DFT results

Crystal & Space group & Case & Functional & Remark & Electron affinity [eV] & measured \\
\hline
monoclinic Pb$_{6}$S$_{5}$Se & C2/m, monoclinic & (100) slab, 12.8 Å film & DFT (r2SCAN) & - & 3.3 & - \\
2H-MoTe2 & P63/mmc & sheet, 2 layers & rev-vdW-DF2 & - & 4.0 & MoTe2 (P63/mmc): electron affinity 4.14 eV (film, 5.6 nm, UPS valence edge combined with the Tauc gap) \\
tetragonal Na$_{4}$MgTe$_{2}$Cl$_{2}$ & I4/mmm, tetragonal & (100) slab, 5.9 Å film & DFT (PBE) & - & 2.7 & - \\
orthorhombic Na$_{2}$LiGaAs$_{2}$ & Cmce, orthorhombic & (110) slab, 9.2 Å film & PBE+D3 & - & 3.1 & - \\
cubic calcium hydride (CaH$_{2}$) & Fm$\bar{3}$m, cubic & (110) slab, 17.1 Å film & hybrid DFT (HSE06) & - & 1.8 & - \\
hexagonal Na3Sb & P63/mmc & (0001) surface, 9.5 Å film & SCAN & - & 1.9 & Na3Sb (P63/mmc): electron affinity 2.1 eV \\
Ga$_{2}$SeS & - & isolated sheet & DFT (r2SCAN) & doubtful & 3.5 & - \\
stishovite (SiO2) & P42/mnm & (100) surface, 8.5 Å film & HSE06@PBE & - & 3.5 & SiO2 (amorphous): electron affinity 0.9 eV (300 K, approximate) \\
Cs2HfCl6 & Fm-3m & (110) surface, 10.9 Å film & DFT (PBEsol) & - & 3.1 & - \\
TiPBr & - & neutral vacant Br site in a sheet, 36-atom cell & hybrid DFT (HSE06) & doubtful: the step to a band edge, which was taken from another method's bands, may not hold here & 3.8 & - \\
tetragonal In$_{2}$BP$_{2}$As & I$\bar{4}$m2, tetragonal & (100) slab, 3.8 Å film & DFT (PBEsol) & - & 4.1 & - \\
CaCdF4 & C2/m & (100) surface, 18.7 Å film & DFT (PBEsol) & - & 3.8 & - \\
Sb4SSe2Te3 & - & sheet & r2SCAN+rVV10 & doubtful & 4.6 & - \\
rhombohedral Ga$_{2}$TeS & R3m, rhombohedral & isolated sheet, 1 layer & r2SCAN+D3(BJ) & doubtful & 4.3 & - \\
CuPt-type InGaP$_{2}$ & - & (11$\bar{2}$0) slab, 6.0 Å film & DFT (PBEsol) & - & 4.9 & - \\
rhombohedral Pb$_{2}$STe & R$\bar{3}$m, rhombohedral & (11$\bar{2}$0) slab, 8.7 Å film & DFT (r2SCAN) & - & 3.5 & - \\
SnS2 & I-42d & (110) surface, 8.7 Å film & r2SCAN+rVV10 & - & 4.8 & SnS2 (P-3m1): electron affinity 4.16 eV (single crystal, 300 K, slight surface contamination, possible band bending, XPS and IPES) \\
orthorhombic scandium niobate (ScNbO$_{4}$) & Pmn2$_{1}$, orthorhombic & (100) slab, 10.2 Å film & DFT (PBE) & - & 4.3 & - \\
tetragonal bismuth oxytelluride (Bi$_{2}$O$_{2}$Te) & I4/mmm, tetragonal & (101) slab, 3.8 Å film & DFT (r2SCAN) & - & 3.7 & - \\
monoclinic germanium phosphide (GeP) & C2/m, monoclinic & isolated sheet, 2 layers & HSE06@PBE & - & 3.9 & - \\
orthorhombic Ge$_{5}$Si & Imm2, orthorhombic & (010) slab, 18.2 Å film, hydrogen-capped & DFT (PBE) & - & 3.9 & - \\
InAlTe2 & - & sheet & HSE06@PBE & doubtful & 3.3 & - \\
Ga2AlAsSb2 & P3m1 & (11-20) surface, 6.4 Å film & hybrid DFT (HSE06) & - & 4.5 & - \\
rhombohedral Sb$_{2}$Se$_{2}$Te & R3m, rhombohedral & isolated sheet, 2 layers & PBE+D3(BJ) & doubtful & 4.2 & - \\